Simulation summary

DFT-LDA predicts that hexagonal W2TaReS8 (P-6m2) has a ΔH_f of -0.93 eV per atom.
DFT-LDA gives monoclinic SnBeS2 (Cm) a hole effective mass (harmonic mean over directions) of 0.450 m0.
In experiments on LiCl (Fm-3m), the highest zone-centre phonon is 201 cm⁻¹ (film, far-infrared transmission). GGA-PBE gives rock-salt LiCl (remark: without LO-TO splitting) a highest phonon wavenumber at q = 0 (without LO–TO splitting) of 170 cm⁻¹.
r2SCAN meta-GGA gives monoclinic ordered MgTe0.5S0.5 (Cm) a cell volume per atom of 27.6 Å³/atom.
When LiBiO3 (Pccn) is measured, the optical gap is 1.7 eV (diffuse reflectance). mBJ predicts that rhombohedral LiBiO3 (R-3c) has a calculated smallest direct gap of 1.639 eV.
When Ho3CrB7 (Cmcm) is measured, a = 3.422, b = 15.714, c = 9.303 Å (diffraction, on the paper's own axes). GGA-PBE gives orthorhombic Ho3CrB7 (Cmcm) a lattice parameter along the a axis of 3.427 angstrom, a unit-cell parameter b of 15.75 angstrom and a unit-cell parameter c of 9.315 angstrom.
PBE+D3(BJ) predicts that orthorhombic TaAlF5 (Immm) (biaxially strained by +3% in the (001) plane) has a cell volume per atom of 14.3 Å³/atom.
PET-OMAD-S (machine-learned potential) predicts that monoclinic Ca6AuGa (C2/m) has a ΔH_f of -0.27 eV per atom.
GGA-PBEsol gives orthorhombic ordered Hf0.75Ti0.25O2 (Immm) (biaxially strained by +2.25% in the (001) plane) a maximum distance from Ti to its first-shell neighbors of 2.076 angstrom and an ε_zz (z normal to the (001) plane) of -0.776 %.
PET-OMat-S (machine-learned potential) predicts that V4ZrN5 (R-3m) has a lowest zone-center optical phonon frequency (negative if imaginary) of 109.7 cm⁻¹.
HSE06 hybrid DFT gives monoclinic AlB2N2Sb (Cm) a calculated band-gap energy of 0.68 eV.
GGA-PBE predicts that tetragonal ScAgC2 (P4/nmm) (at a pressure of 4 GPa) has a lattice parameter along the a axis of 3.581 angstrom, a unit-cell parameter c of 7.855 angstrom, a mass density of 5.832 g/cc, a nearest-neighbor distance averaged over all atoms of 1.799 angstrom, a min. Ag–1NN distance of 2.396 angstrom and a maximum distance from Ag to its first-shell neighbors of 2.532 angstrom.
PBE+D3(BJ) predicts that trigonal VMoS2Se2 (P3m1) (biaxially strained by -0.75% in the (0001) plane) (remark: doubtful: the average over energy may be far from the value at the Fermi level itself, and can even change the other way) has a N(E) within ~0.2 eV of E_F of 0.287 states/eV per atom.
MACE-MPA-0 (machine-learned potential) gives orthorhombic FeCoNi2 (Pmma) (biaxially strained by -0.8% in the (001) plane) an E_strain of 1.701 meV/atom and a direction-averaged in-plane stress σ_ip (positive for tension) of -3.079 GPa.
DFT-LDA predicts that tetragonal Mn6IrNiN2 (P4/mmm) (at a pressure of 5 GPa) has a lattice parameter along the a axis of 3.639 angstrom, a unit-cell parameter c of 7.268 angstrom, a mass density of 10.50 g/cc, a nearest-neighbor distance averaged over all atoms of 1.963 angstrom, a min. Ni–1NN distance of 2.573 angstrom and a maximum distance from Ni to its first-shell neighbors of 2.574 angstrom.
Experimentally, unstrained C (Fd-3m) has a volume of 5.67 Å³/atom (293 K, diffraction). SevenNet-0 (machine-learned potential) predicts that cubic C (Fd-3m) ([110] axis strained uniaxially by -1%) has a cell volume per atom of 5.7 Å³/atom.